Calculated properties

crystal  symmetry  case  method  remark  highest phonon wavenumber at q = 0 (without LO–TO splitting) [cm⁻¹]  lab value
Ti$_{2}$InN  R3m, No. 160  -  MACE-MPA-0 (machine-learned potential)  without LO-TO splitting  516  -
CoAl$_{7}$  Fm$\bar{3}$m, No. 225  on the lattice of CoPd7  r2SCAN  without LO-TO splitting  410  -
Ti3Pd5  P4/mmm  +0.8% biaxial strain in the (110) plane  PBEsol  without LO-TO splitting  261  -
Mg$_{5}$ZnTe$_{6}$  P$\bar{3}$1m, No. 162  -  PBEsol  without LO-TO splitting  291  -
Cu$_{2}$HgGeSTe$_{2}$Se  Cm, No. 8  on the lattice of Cu2HgSiSTe2Se  PET-OMat-S (machine-learned potential)  without LO-TO splitting  312  -
Mo$_{2}$Pt$_{3}$Ni  P$\bar{6}$m2, No. 187  -  HSE06  doubtful: the cells may be in different spin or electronic states, so their differences needn't come from the stated change; without LO-TO splitting  241  -
Sn$_{3}$S$_{2}$Se$_{4}$  P$\bar{3}$m1, No. 164  +1.5% biaxial strain in the (0001) plane  LDA  doubtful: it relaxed to a cell whose proportions differ from the given one's by over 8%; without LO-TO splitting  305  -
MgInNO  Pmc2$_{1}$, No. 26  -  PBEsol  without LO-TO splitting  585  -
SrCu$_{2}$SiS$_{4}$  I$\bar{4}$2m, No. 121  +3.6% biaxial strain in the (001) plane, other dimensions held  r²SCAN+D3(BJ)-ATM  without LO-TO splitting  492  -
Hf$_{3}$TaC$_{2}$N$_{2}$  P4/mmm, No. 123  -  PET-OMat-S (machine-learned potential)  without LO-TO splitting  603  -
Ga$_{3}$Al$_{2}$As$_{4}$Sb  R3m, No. 160  -  r2SCAN  without LO-TO splitting  372  -
rock-salt BaO  -  +3% shear strain between [001] and [110]  r2SCAN  without LO-TO splitting  105  unstrained BaO (Fm-3m): highest zone-centre phonon = 146 cm⁻¹ (infrared TO mode)